{"compound": "Ni4 O8 Zn1", "space_group": "R-3m, rhombohedral", "method": "r2SCAN meta-GGA", "lattice constant a [Å]": 5.654, "lattice constant c [Å]": 14.78, "density [g/cm³]": 5.212, "mean distance to the nearest neighbour [Å]": 1.901}
{"compound": "CrB-type NbB", "space_group": "Cmcm", "system": "+2% biaxial strain in the (010) plane", "expt.": "NbB (Cmcm): a = 3.297, b = 8.722, c = 3.165 Å (on the paper's own axes); unstrained NbB (Cmcm): density 7.5 g/cm³ (theoretical (X-ray) density)", "method": "r2SCAN meta-GGA", "lattice constant a [Å]": 3.362, "lattice constant b [Å]": 8.668, "lattice constant c [Å]": 3.230, "density [g/cm³]": 7.319, "mean distance to the nearest neighbour [Å]": 2.180, "shortest distance from Nb to its first shell of neighbours [Å]": 2.443}
{"compound": "Br6 K2 Li1 Sc1", "space_group": "I4/m, tetragonal", "method": "r2SCAN meta-GGA", "lattice constant a [Å]": 7.349, "lattice constant c [Å]": 10.96, "density [g/cm³]": 3.419, "mean distance to the nearest neighbour [Å]": 2.803}
{"compound": "Y8CoAg2", "space_group": "C2/m", "system": "-0.75% uniaxial strain along [001]", "method": "r2SCAN meta-GGA", "lattice constant a [Å]": 17.49, "lattice constant b [Å]": 5.252, "lattice constant c [Å]": 6.728, "density [g/cm³]": 5.559, "mean distance to the nearest neighbour [Å]": 2.855, "shortest distance from Ag to its first shell of neighbours [Å]": 2.866}
{"compound": "As1 Co1 Mn1 P7", "space_group": "Cc, monoclinic", "method": "DFT (PBE)", "lattice constant a [Å]": 5.121, "lattice constant b [Å]": 10.54, "lattice constant c [Å]": 11.37, "β of the conventional cell [°]": 91.80}
{"compound": "Mo3 Se2 Te6 Ti1", "space_group": "P3m1, trigonal", "system": "(0001) plane strained biaxially by -1%", "method": "r2SCAN+rVV10", "lattice constant a [Å]": 3.497, "lattice constant c [Å]": 27.83, "density [g/cm³]": 7.096, "mean distance to the nearest neighbour [Å]": 2.664, "shortest distance from Ti to its first shell of neighbours [Å]": 2.525, "longest distance from Ti to its first shell of neighbours [Å]": 2.778}
{"compound": "S2 Se1 Sn5 Te2", "space_group": "I4mm, tetragonal", "system": "external pressure of 2 GPa", "method": "r2SCAN meta-GGA", "lattice constant a [Å]": 4.265, "lattice constant c [Å]": 30.59, "density [g/cm³]": 5.922, "mean distance to the nearest neighbour [Å]": 2.810, "mean distance from the Sn site to its 6 nearest neighbours [Å]": 3.039}
{"compound": "wurtzite-stannite copper cadmium germanium sulfide", "space_group": "Pmn21, orthorhombic", "system": "(010) plane strained biaxially by +0.5%", "expt.": "Cu2CdGeS4 (Pmn21): a = 7.705 Å (powder X-ray diffraction, on the paper's own axes); unstrained Cu2CdGeS4 (orthorhombic, Pmn21): density 4.6 g/cm³ (calculated from X-ray cell)", "method": "HSE06 hybrid DFT", "lattice constant a [Å]": 7.775, "lattice constant b [Å]": 6.549, "lattice constant c [Å]": 6.348, "density [g/cm³]": 4.525, "mean distance to the nearest neighbour [Å]": 2.293, "shortest distance from S to its first shell of neighbours [Å]": 2.231}
{"compound": "Hf2NbAl", "space_group": "Cmcm", "system": "-1% uniaxial strain along [001]", "method": "r2SCAN meta-GGA", "lattice constant a [Å]": 6.384, "lattice constant b [Å]": 9.948, "lattice constant c [Å]": 4.840, "density [g/cm³]": 10.30, "mean distance to the nearest neighbour [Å]": 2.892, "shortest distance from Hf to its first shell of neighbours [Å]": 2.880}
{"compound": "Cu7Si2", "space_group": "P-3m1", "method": "r2SCAN meta-GGA", "lattice constant a [Å]": 4.037, "lattice constant c [Å]": 7.444, "density [g/cm³]": 7.918, "mean distance to the nearest neighbour [Å]": 2.433, "shortest distance from Cu to its first shell of neighbours [Å]": 2.401, "longest distance from Cu to its first shell of neighbours [Å]": 2.896}
{"compound": "CuSiAsS", "space_group": "R3m", "method": "r2SCAN meta-GGA", "lattice constant a [Å]": 3.774, "lattice constant c [Å]": 18.50, "density [g/cm³]": 4.337, "mean distance to the nearest neighbour [Å]": 2.217}
{"compound": "CrPt5", "space_group": "Pm", "system": "-1.2% uniaxial strain along [010]", "method": "DFT (PBEsol)", "lattice constant a [Å]": 2.747, "lattice constant b [Å]": 4.500, "lattice constant c [Å]": 7.225, "density [g/cm³]": 19.45, "mean distance to the nearest neighbour [Å]": 2.681, "shortest distance from Pt to its first shell of neighbours [Å]": 2.638}